compound & symmetry & experimental value & method & formation energy from the elements [eV atom⁻¹] \\
\hline
La2Ni3PtSn4 & P-4m2 & - & r2SCAN & -0.7 \\
Ce2SrRb3O6 & C2/m & - & r²SCAN+U & -2.8 \\
MnOsSb2O6 & P21/c & - & r²SCAN+U & -1.3 \\
Zr6Tl4CCl18 & C2/m & - & r²SCAN+rVV10 & -1.9 \\
SnAl2Ga3Ba5 & P-6m2 & - & r2SCAN & -0.5 \\
AlCrW & P3m1 & - & r2SCAN & 0.0 \\
ZrKFr2OF5 & I4mm & - & r2SCAN & -3.4 \\
Bi2MgCaSr & Cmc2_1 & - & r²SCAN+rVV10 & -1.0 \\
GaTcTi2 & P4/mmm & - & r2SCAN & -0.6 \\
Ti2CoTe4 & C2/m & - & r2SCAN & -0.6 \\
AlGaIrCo & F-43m & - & r2SCAN & -0.6 \\
AlCu4Ca & Cmmm & - & r2SCAN & -0.2 \\
anti-Th3P4-type Gd4Sb3 & - & formation enthalpy -811.8 kJ/mol (powder, 300 K, calorimetry) & r²SCAN+rVV10 & -1.2 \\
In2PtNi2Sc5 & P4/mbm & - & r2SCAN & -0.7 \\
GaZnAg2Ca & Imm2 & - & r2SCAN & -0.2 \\
Ga2PdCaGe & I4mm & - & r2SCAN & -0.6 \\
GeSb2Te4 & Pbam & GeSb2Te4 (phase not stated): formation enthalpy -92 kJ/mol & r²SCAN+rVV10 & 0.0 \\
C8H20Ga2O2 & P-1 & - & r²SCAN+rVV10 & -0.2 \\
Al3Cu2Y & P6/mmm & - & r2SCAN & -0.5 \\
K2AgAsBr6 & R-3 & - & r²SCAN+rVV10 & -1.1 \\
Au4CuSr2Ge3 & P-4m2 & - & r2SCAN & -0.5 \\
Cs6AuCl5 & C2/m & - & r²SCAN+rVV10 & -2.0 \\
Sr2LaV3O9 & C2/m & - & r²SCAN+U & -3.1 \\
LaRhIrGe2 & I-4m2 & - & r2SCAN & -0.9 \\
half-Heusler CoNbSb & - & - & r2SCAN & -0.2 \\
Be2CaGe2 & P4/nmm & - & r2SCAN & -0.3 \\
Rh4Mg3Lu & R-3m & - & r2SCAN & -0.6 \\
NpC & R-3m & - & r2SCAN & -0.2 \\
ZnAg2Zr & F-43m & - & r2SCAN & -0.1 \\
Ga6IrBa & P4/mmm & - & r2SCAN & -0.5 \\
InNiCsF6 & Imma & - & r²SCAN+U & -2.7 \\
CrKCs2Br6 & Fm-3m & - & r²SCAN+U+rVV10 & -1.6 \\